Simulation summary

compound	symmetry	functional	shear modulus [GPa]	Young's modulus [GPa]	measured
cubic Tl<sub>2</sub>CuSbSe<sub>3</sub>	P2<sub>1</sub>3	r2SCAN+rVV10	12.7	33.9	-
monoclinic Mn<sub>7</sub>SiO<sub>16</sub>	P2/c	r2SCAN+U	152.8	378	-
IrGa	P213	DFT (PBE)	71.5	191	-
tetragonal Ni<sub>8</sub>Ga	I4/mmm	DFT (PBE)	84	220	-
Cu<sub>2</sub>MnAl Heusler alloy	-	DFT (r2SCAN)	54	142	shear modulus 50.9 GPa (300 K, Hill average of the elastic constants measured by Michelutti et al.), Young's modulus 132.2 GPa (300 K, Hill average of the elastic constants measured by Michelutti et al.)
monoclinic ordered Ga<sub>0.5</sub>Al<sub>1.5</sub>O<sub>3</sub>	Pc	DFT (PBE)	127.7	322	-
tetragonal YAu<sub>2</sub>Ga<sub>2</sub>	I4/mmm	DFT (r2SCAN)	28	78	-
orthorhombic BaHgSe<sub>2</sub>	Cmc2<sub>1</sub>	r2SCAN+rVV10	16	40	-
Cu2GaSe2I	Cmc21	r2SCAN+rVV10	20.6	54.1	-
orthorhombic BaSi<sub>2</sub>O<sub>2</sub>N<sub>2</sub>	Cmc2<sub>1</sub>	r2SCAN+rVV10	50.2	131	-
VAu3	Pm-3m	DFT (r2SCAN)	24	67	-
hexagonal NaOH	P6<sub>3</sub>/mcm	DFT (r2SCAN)	25	63	-
TaNiSi	Pnma	DFT (r2SCAN)	107.9	281	-
YRe2B6	Immm	DFT (PBE)	146	369	-
monoclinic Al<sub>2</sub>VO<sub>4</sub>(PO<sub>4</sub>)	C2	r2SCAN+U	21.2	32	-
hexagonal Sc<sub>3</sub>Ni<sub>2</sub>GaAl<sub>3</sub>	P-6	DFT (r2SCAN)	56	143	-
RuIr3	Pm-3m	DFT (PBE)	228	559	-
orthorhombic Ba<sub>2</sub>Sc<sub>2</sub>O<sub>5</sub>	Ima2	DFT (r2SCAN)	51	131	-
hexagonal LiCaBi	P6<sub>3</sub>mc	r2SCAN+rVV10	29.5	69.5	-
monoclinic Ba<sub>3</sub>MoB<sub>2</sub>O<sub>9</sub>	Cm	DFT (r2SCAN)	30	79	-
orthorhombic TlAuTe	Pmma	r2SCAN+rVV10	8	21	-
monoclinic RbUO<sub>3</sub>Cl	P2<sub>1</sub>/m	r2SCAN+rVV10	19	48	-
hexagonal Li<sub>3</sub>Mg<sub>2</sub>Hf<sub>2</sub>B<sub>2</sub>	P-6m2	DFT (r2SCAN)	29	71	-
L12 NiPt<sub>3</sub>	Pm-3m	DFT (r2SCAN)	95	254	-